The (11-20) surface of TiTaSi2 in P-6m2 (8.7 Å film) was studied in MS2, where its DOS within ~0.2 eV of EF equals 0.624 states/eV per atom.

Within GGA-PBE, a (110) film of LiZnP (about 14 Å thick, with Cu for the outermost Li) is found to have an E_vac − E_VBM of 4.68 eV.

The (11-20) surface plane of NiCu in No. 187 (8.6 Å thick layer) was studied in GGA-PBE (remark: doubtful), where its spin polarisation near the Fermi level equals -43.10 %.

Within DFT-LDA, Sb substituting for Nb in Nb2CN in R-3m (1 in 14) is found to have a unit-cell parameter a of 3.127 Å, a lattice constant c of 15.37 Å, an average bond length at the dopant site (6 nearest neighbors) of 2.231 Å and a volume change per atom of 1.761 %.

The (11-20) surface plane of InAlAsSb in No. 156 (8.5 Å thick layer) was studied in GGA-PBE, where its electron affinity χ equals 3.70 eV.

Within GGA-PBE, Cd3Hg3Se2STe3 in Cm is found to have an E_f of -0.39 eV per atom.

Within DFT-LDA, Sb substituting for S (next to 3 Nb) in NbMoS4 in P-6m2 (25% Sb) is found to have a DOS within ~0.4 eV of EF of 0.263 states/eV per atom.

Within MACE-MPA-0 (machine-learned potential), the neutral Si vacancy in a sheet of Pb3SiC2 (24-site supercell, all Δμ = 0 relative to the elemental phases) is found to have a ΔEf of 1.22 eV.

Sr2ScVO6 in No. 87 was studied in GGA-PBE, where its elastic tensor component C44 equals 20.74 GPa, its Poisson's ratio νH in the Hill approximation equals 0.352, its longitudinal sound velocity vl (polycrystalline) equals 6.686 km/s, its polycrystalline shear wave velocity equals 3.191 km/s and its Debye temperature from elastic constants equals 460.9 K.

Within GGA-PBE, SiSn in No. 216 is found to have a unit-cell parameter a of 6.068 Å, a crystallographic density Dx of 4.364 g/cm³, a mean distance to the closest neighbouring atom of 2.627 Å and a Sn–neighbour distance averaged over the 4 closest atoms of 2.627 Å.

Within GGA-PBE, BaAg2SnS4 in No. 23 is found to have a cell volume per atom of 26.1 Å³ per atom. Experiment gives BaAg2SnS4 (I222) a volume of 24.78 Å³/atom (diffraction).

Within GGA-PBEsol, Fe3Ni2 in No. 69 is found to have a theoretical Eg of 0.00 eV.

Within SevenNet-0 (machine-learned potential), the (11-20) surface plane of TaNb3Mo2 in No. 164 (6.8 Å thick layer) is found to have a surface energy per unit area of 2.60 J/m^2.

A two-dimensional crystal of NbSnS4 in No. 10 (2-layer-thick film) was studied in PBE+D3(BJ), where its cleavage energy Ecl equals 0.42 J/m^2.

The (11-20) surface plane of WC-type molybdenum monocarbide (10.1 Å thick layer) was studied in PET-OMat-S (machine-learned potential), where its surface energy per unit area equals 3.46 J/m^2.

Within DFT-LDA, Ge2BiSbTe4Se in Cm is found to have a cell volume per atom of 29.6 Å³ per atom.